Calculated properties

[WC] Li2TaSe2 (P-4m2): mean atomic volume = 20 Å^3/atom
[r2SCAN meta-GGA] SrSc₂HfO₆ (R32), under an applied pressure of 12 GPa: calculated minimum vertical band gap = 3.449 eV
[DFT-LDA] NaAgSe (P4/nmm), (001) in-plane biaxial strain of +0.75%: calculated E_gap = 0.0 eV
[LAK] MgAg2 (C2/m): calculated E_gap = 0.0 eV
[DFT (PBEsol)] YCr₅Fe₇ (Imm2), (001) in-plane biaxial strain of +2%: calculated E_gap = 0.0 eV
[r²SCAN+D3(BJ)] In₃GaSe₂S₂ (R3m), (0001) in-plane biaxial strain of +2.4%: length of lattice vector a = 3.962 angstrom, length of lattice vector c = 48.35 angstrom, density = 4.822 g cm⁻³, mean nearest-neighbour (NN) spacing = 2.564 angstrom, minimum first-shell distance around Ga = 2.456 angstrom, longest Ga–X distance (X = first-shell neighbor) = 2.625 angstrom
[DFT (PBEsol)] Ruddlesden-Popper Sr₂SnO₄ (I4/mmm), (110) in-plane biaxial strain of -0.8%: effective mass of electrons = 0.35 m₀
[DFT (PBE)] RuPt₂NiSi₂ (R-3m) (remark: doubtful: it includes the strain energy of another functional's geometry): formation energy per atom = -0.1 eV atom⁻¹
[DFT (PBEsol)] GaAl₃N₄ (Pm), (001) biaxial strain, ε∥ = +2.25%, ε⊥ = 0: static k value = 10
[MS2] LaMn₂Si₂ (I4/mmm), ε_[110] = +4.5%, uniaxial: calculated E_gap = 0.0 eV
[PBEsol+D3] In₅GaSb₆ (C2/m), strained +3.6% in shear between [010] and [001]: density of states within about 0.4 eV of the Fermi energy = 0.539 states/eV per atom
[PET-OMAD-S (machine-learned potential)] W₃Mo₅N₈ (P-3m1), (0001) in-plane biaxial strain of -1%: strain energy per atom = 3.911 meV atom⁻¹, mean in-plane stress σ∥ (positive = tensile) = -6.405 GPa
[GFN1-xTB (tight binding)] 2H-MoSe₂, under an applied pressure of 1 GPa (remark: doubtful: it relaxed to a cell whose proportions differ from the given one's by over 8%): calculated E_gap = 1.1 eV [measured: MoSe2 (2H, P63/mmc) at ambient pressure: band gap = 1.1 eV (indirect, bulk)]
[PET-MAD-S 1.6 (machine-learned potential)] NaScAl4 (Pm): formation energy per atom = 0.0 eV atom⁻¹
[DFT-LDA] CoNiSi2 (Pmn21): mean atomic volume = 11 Å^3/atom
[PBE+U] EuRh₃Ge₂ (Imma): mean atomic volume = 18 Å^3/atom
[MACE-MPA-0 (machine-learned potential)] BaAl₂SnO₆ (R32), under an applied pressure of 4.5 GPa: mean atomic volume = 11 Å^3/atom
[DFT (PBE)] LiSbS₂ (P-3m1) (remark: doubtful): effective mass of electrons = 0.26 m₀
[PET-OMat-S (machine-learned potential)] BaLaNi₂S₆ (Fm-3m): lowest optical phonon frequency at Γ (imaginary shown as negative) = -126.8 cm-1
[DFT (PBE)] AlAs, ε_[111] = -2%, uniaxial: static k value = 11 [measured: unstrained AlAs (zincblende, F-43m): static permittivity = 10]
[DFT (PBE)] Ti2CoCu (P4/mmm), -2% biaxial strain in the (100) plane: mean atomic volume = 14 Å^3/atom
[LDA (VWN)] Cd₂MgSe₃ (P3m1): calculated E_gap = 0.8 eV
[DFT-LDA] InN: mean atomic volume = 15 Å^3/atom [measured: volume = 15.39 Å³/atom (diffraction)]
[r²SCAN+D3(BJ)] In₄SeS₃ (P1): effective mass of electrons = 0.30 m₀